Simulation summary

InSb3Se3Te3 [R3m, No. 160], Sn_Sb defect (site 2 of 3), dopant: Sn, 16.7%; r2SCAN+D3(BJ); theoretical widest gap near the Fermi level 0.265 eV; theoretical gap between filled and empty levels 0.000 eV
Co3O4 [Fd-3m], Fe substituting for Co (4-fold site), 1 in 12; PBE (remark: doubtful: the moment doesn't fit the electron count, so bands are partly filled on this k-mesh); theoretical widest gap near the Fermi level 0.314 eV; theoretical gap between filled and empty levels 0.000 eV
scandium aluminum oxide ScAlO3 [R3c, No. 161]; mBJ; theoretical widest gap near the Fermi level 5.985 eV; theoretical gap between filled and empty levels 5.985 eV
MoW2S5Se, neutral V_S defect (site 3 of 5) in a sheet, supercell of 27 atoms; revPBE; theoretical widest gap near the Fermi level 0.819 eV; theoretical gap between filled and empty levels 0.819 eV
scandium yttrium gallium nitride Sc2YGaN4 [Pmmm, No. 47]; PBEsol; theoretical widest gap near the Fermi level 0.456 eV; theoretical gap between filled and empty levels 0.456 eV
ZrSnHf2Si4O16 [Immm], neutral Hf-on-Si antisite (site 2 of 2), 24-atom cell; LDA; theoretical widest gap near the Fermi level 2.385 eV; theoretical gap between filled and empty levels 2.385 eV
β-GaSe [P6_3/mmc, No. 194]; HSE06@PBE; theoretical widest gap near the Fermi level 1.568 eV; theoretical gap between filled and empty levels 1.568 eV [lab value: band gap = 2.01 eV (295 K, photoluminescence peak)]
Li2SrGeS4 [I-42m], Ga substituting for Ge, under +0.8% of biaxial strain in the (001) plane, 1 in 4; r2SCAN; theoretical widest gap near the Fermi level 2.586 eV; theoretical gap between filled and empty levels 0.000 eV [lab value: undoped Li2SrGeS4 (I-42m): band gap = 3.75 eV (powder, optical absorption edge)]
ordered GeS0.5Se1.5 [C2, No. 5], subjected to +2% equibiaxial strain parallel to (100), a {001} plane of the underlying tetragonal lattice; PBE; theoretical widest gap near the Fermi level 1.790 eV; theoretical gap between filled and empty levels 1.790 eV
Li2SbNbO6 [R-3, No. 148], neutral Nb_Sb defect, supercell of 40 atoms; PBEsol; theoretical widest gap near the Fermi level 2.752 eV; theoretical gap between filled and empty levels 2.752 eV
ordered Ga0.75Al0.25As [P-42m, No. 111], ε_biaxial = -1.2%, strain plane (001); LDA; theoretical widest gap near the Fermi level 0.789 eV; theoretical gap between filled and empty levels 0.789 eV [lab value: Ga0.75Al0.25As (alloy, F-43m): band gap = 1.81 eV (film, 300 K, direct, reflectivity)]
Al4Ga3PAs6 [Cm, No. 8], neutral As_i defect, supercell of 42 atoms; BLYP; theoretical widest gap near the Fermi level 0.330 eV; theoretical gap between filled and empty levels 0.000 eV
Al7PAs6 [R3m, No. 160]; PBE0; theoretical widest gap near the Fermi level 2.642 eV; theoretical gap between filled and empty levels 2.642 eV
InBi2SbTe3Se3, neutral Se_Te defect (next to 1 Bi and 2 In) in a sheet, supercell of 20 atoms; HSE06@PBE; theoretical widest gap near the Fermi level 1.081 eV; theoretical gap between filled and empty levels 1.081 eV
BiMg2Sb3O12 [Cmm2, No. 35], neutral V_O defect (site 2 of 6), supercell of 36 atoms; PBEsol (remark: doubtful); theoretical widest gap near the Fermi level 0.268 eV
magnesium scandium aluminum oxide MgScAlO4 [R3m, No. 160], Pb_Al defect, 1 in every 4 substituted; HSE06; theoretical widest gap near the Fermi level 2.124 eV; theoretical gap between filled and empty levels 0.533 eV; largest spin moment on one atom 0.186 μB
ordered Mg0.5Zn0.5O [P3m1, No. 156], Cu_Zn defect (site 2 of 2), 1 in every 8 substituted; HSE06; theoretical widest gap near the Fermi level 1.561 eV; theoretical gap between filled and empty levels 0.000 eV; net spin moment of the cell 1 μB; largest spin moment on one atom 0.622 μB [lab value: Mg0.5Zn0.5O (alloy): band gap = 4.5 eV (film)]
ordered In0.5Al1.5O3 [R3, No. 146], N_O defect (4-fold site), dopant: N, 16.7%; HSE06@PBE; theoretical widest gap near the Fermi level 1.948 eV; theoretical gap between filled and empty levels 1.765 eV; net spin moment of the cell 1 μB; largest spin moment on one atom 0.270 μB
ordered Hf0.5Ti0.5O2 [P2_1/m, No. 11]; LDA; theoretical widest gap near the Fermi level 2.798 eV; theoretical gap between filled and empty levels 2.798 eV [lab value: Hf0.5Ti0.5O2 (orthorhombic, Pbcn): optical gap = 3.42 eV (film, annealed, indirect allowed transition, XPS Hf:Ti 0.38:0.62, optical absorption)]
AlBP2 [P-4m2]; revPBE; theoretical widest gap near the Fermi level 0.699 eV; theoretical gap between filled and empty levels 0.699 eV
WSeTe [P-6m2, No. 187], Nb_W defect (next to 6 Te), 1-in-8 doping, with -0.5% equibiaxial strain parallel to (0001); rVV10; theoretical widest gap near the Fermi level 0.443 eV; theoretical gap between filled and empty levels 0.000 eV
willemite-II Si3N4; PBE; theoretical widest gap near the Fermi level 4.103 eV; theoretical gap between filled and empty levels 4.103 eV [lab value: Si3N4 (amorphous): band gap = 5.0 eV (stoichiometric)]
lithium palladium oxide Li2PdO2 [Immm, No. 71], N_O defect, dopant: N, 6.25%; LDA; theoretical widest gap near the Fermi level 0.511 eV; theoretical gap between filled and empty levels 0.301 eV
rutile-type ZrO2; LDA; theoretical widest gap near the Fermi level 3.417 eV; theoretical gap between filled and empty levels 3.417 eV [lab value: ZrO2 (phase not stated): band gap = 5.8 eV]